Simulation summary

| Formula | Space group | Case | Theory | Remark | Result | experimental value |
|---|---|---|---|---|---|---|
| rhombohedral Sc2O3 | #167 | - | PBE | - | calculated smallest direct gap 4.263 eV | Sc2O3 (cubic, Ia-3): band gap = 6.0 eV |
| hexagonal Mg14AlSb | #187 | - | SevenNet-l3i5 (machine-learned potential) | - | volume 22.5 Å³ per atom | - |
| cubic Cu2CoGa | #225 | - | PBE | doubtful: it includes the strain energy of another functional's geometry | formation energy 0.08 eV per atom | - |
| rhombohedral W3Mo | #166 | +2% biaxial strain parallel to (0001) | EAM (force field) | - | energy relative to the unstrained cell 20.62 meV/atom; mean in-plane stress, positive in tension 10.23 GPa | - |
| W2MoS3Se3 | - | isolated sheet, uniaxial strain of +2.4% in the sheet plane, transverse to the shortest primitive vector | PBEsol | - | energy relative to the unstrained cell 6.251 meV/atom; uniaxial stress, positive in tension 2.922 N/m | - |
| h-BN | P63/mmc | - | GFN1-xTB (tight binding) | - | volume 9.2 Å³ per atom | volume = 9.04 Å³/atom (diffraction) |
| trigonal MgZnSe2 | #156 | -1.6% biaxial strain parallel to (0001) | PBE | - | volume 24.7 Å³ per atom | - |
| Ge3Si5 | Pm | - | SevenNet-l3i5 (machine-learned potential) | - | formation energy 0.01 eV per atom | - |